Computed values

MgPa2O6 (Immm, orthorhombic) by HSE06 → theoretical band gap 4.48 eV
rutile-type WO2 by r2SCAN → theoretical band gap 0.00 eV
calcite-type ScBO3, temperature: 300 by Boltzmann equation in r2SCAN → mean lattice thermal conductivity at 300 K by the Boltzmann equation in r2SCAN 17.93 W/(m K), lattice thermal conductivity in its worst direction at 300 K by the Boltzmann equation in r2SCAN 17.15 W/(m K), ratio of the best direction's lattice thermal conductivity to the worst's at 300 K by the Boltzmann equation in r2SCAN 1.07, mean width of the phonons, as a share of their frequency, at 300 K by the Boltzmann equation in r2SCAN 1.09 %, share of the lattice thermal conductivity that is tunnelling between modes at 300 K by the Boltzmann equation in r2SCAN 2.30 %; vs experiment: thermal conductivity 23 W/(m K) (along c, 300 K, absolute steady-state longitudinal heat flow)
CaTi2O4 (Cmcm, orthorhombic) by r2SCAN+U → theoretical Kane energy of the transition across the least direct gap 0.00 eV, theoretical height of the onset of absorption above the band gap 0.25 eV, birefringence at 589 nm 0.044, refractive index at 589 nm 2.37
Ba3BiN (R-3m), temperature: 600, bands: hse06, carriers: holes, doping: 19 by phonons at Γ and the response to a field (r2SCAN+rVV10) → static permittivity, as AMSET was given it 37.8, polar phonon's effective energy 23 meV
Hg2ZnIn6P7S2 (Imm2) by r2SCAN+rVV10 → bulk modulus 67 GPa
YGeSbTe4 (Pnma, orthorhombic) by HSE06 → theoretical band gap 0.70 eV
G-type La2Si2O7(10-1) by r2SCAN → ionization energy 5.16 eV
RhP2 (Pa-3) by optB86b-vdW → volume 15.3 Å³/atom
NF3 (Pnma), (120) surface by r2SCAN+rVV10 → surface energy 0.10 J/m2
Cs2DyAg3Te4(410) (Pnma, orthorhombic) by r2SCAN+rVV10 → surface energy 0.40 J/m2
CdSn2I6 (R-3, rhombohedral), carriers: holes by HSE06 with spin-orbit coupling where it matters, at 300 K → density-of-states mass of the holes in HSE06 4.64 mₑ